Calculations on Li2MgGeSe3S [P1] with PET-OMAD-S (machine-learned potential) yield a volume of 23.1 Å³ per atom.
Measurements on RbInS2 (C2/c) find a volume of 29.33 Å³/atom (diffraction). Calculations on RbInS2 [I-4m2] with DFT-LDA yield a volume of 25.8 Å³ per atom.
With DFT (PBEsol), we obtain for CrHfAs2 [P-3m1] a volume of 17.6 Å³ per atom.
Calculations on SnTeSe4 [C2/m] with rVV10 yield a volume of 27.6 Å³ per atom.
With PET-OMat-S (machine-learned potential), we obtain for ilmenite-type cadmium metastannate a volume of 13.6 Å³ per atom.
With HSE06 hybrid DFT, we obtain for SrPtO3 [Imma] ((100) plane strained biaxially by +2%) a volume of 12.6 Å³ per atom.
Experimentally, NO2 (Im-3) has a volume of 12.94 Å³/atom (100 K, diffraction). Calculations on cubic nitrogen(IV) oxide with DFT-LDA yield a volume of 11.1 Å³ per atom.
With r2SCAN meta-GGA, we obtain for RbCs2TeH [P4/mmm] a volume of 39.5 Å³ per atom.
With HSE06 hybrid DFT, we obtain for Ge5Si2C [P3m1] (+0.75% uniaxial deformation along [11-20]) a volume of 19.4 Å³ per atom.
With DFT-LDA, we obtain for ordered Mg0.5Zn0.5O [P3m1] a volume of 11.5 Å³ per atom.
With r2SCAN+rVV10, we obtain for Co4RuWSi4 [Cmmm] a volume of 12.1 Å³ per atom.
Calculations on CsZnAgSe2 [Cmme] with N12 yield a volume of 29.3 Å³ per atom.
Calculations on Ti4IrAg [P4/mmm] with DFT-LDA yield a volume of 15.4 Å³ per atom.
Calculations on In3As2Sb [P31m] with r2SCAN meta-GGA yield a volume of 30.7 Å³ per atom.
With HISS, we obtain for TaNbCuAl3 [R3m] a volume of 14.9 Å³ per atom.
With PBEsol+D3(BJ), we obtain for MgZnGeS4 [I-4] a volume of 20.3 Å³ per atom.
Calculations on IrCu2Ga [P4/mmm] with SCAN yield a volume of 12.6 Å³ per atom.
Measurements on unstrained GaTe (C2/m) find a volume of 29.94 Å³/atom (diffraction). Calculations on rock-salt GaTe [Fm-3m] (+2.25% biaxial strain in the (001) plane) with DFT (PBEsol) yield a volume of 25.1 Å³ per atom.
Calculations on K2Li2PtO4 [C2/m] (+0.5% uniaxial deformation along [001]) with r2SCAN meta-GGA yield a volume of 12.1 Å³ per atom.
When ZnO (P63mc) is measured, the volume is 11.90 Å³/atom (293 K, diffraction). Calculations on zinc-blende ZnO with HSE06 hybrid DFT yield a volume of 11.9 Å³ per atom.
With PET-MAD-S 1.6 (machine-learned potential), we obtain for KSe [P-6m2] a volume of 34.6 Å³ per atom.
With r2SCAN meta-GGA, we obtain for ordered Sn0.5Ge0.5S0.5Te0.5 [Cm] a volume of 27.3 Å³ per atom.
Calculations on In2AlGaS4 [I-42m] with DFT-LDA yield a volume of 21.5 Å³ per atom.
Measurements on unstrained AgTaO3 (R3c) find a volume of 12.10 Å³/atom (diffraction). With r2SCAN meta-GGA, we obtain for silver tantalate [C2/m] ((010) plane strained biaxially by +1.6%) a volume of 14.5 Å³ per atom.
Calculations on Ga2Se2S [Cm] ((100) plane strained biaxially by -4.5%) with r2SCAN+D3(BJ)-ATM yield a volume of 21.5 Å³ per atom.
With r2SCAN meta-GGA, we obtain for Cd2Au3Si [R-3m] a volume of 18.4 Å³ per atom.
Experimentally, ZnS (4-layer polytype, P63mc) at ambient pressure has a volume of 19.81 Å³/atom (diffraction). With DFT-LDA, we obtain for 6H-zinc monosulfide [P6_3mc] (under 3 GPa) a volume of 18.1 Å³ per atom.
Measurements on unstrained InTaO4 (P2/c) find a volume of 11.98 Å³/atom (diffraction). With HSE06 hybrid DFT, we obtain for indium orthotantalate [Cmmm] ((001) plane strained biaxially by +4.5%) a volume of 13.2 Å³ per atom.
With vdW-DF-C09, we obtain for ScLa2Al2 [Cmmm] a volume of 26.3 Å³ per atom.
Calculations on IrRhHgGa [F-43m] with vdW-DF2 yield a volume of 17.7 Å³ per atom.
Calculations on P2Se [P2_1/m] ((001) plane strained biaxially by +0.75%) with rVV10 yield a volume of 22.6 Å³ per atom.
Calculations on ordered Sr2Sb0.5As0.5 [P4/mmm] with HSE12 yield a volume of 37.0 Å³ per atom.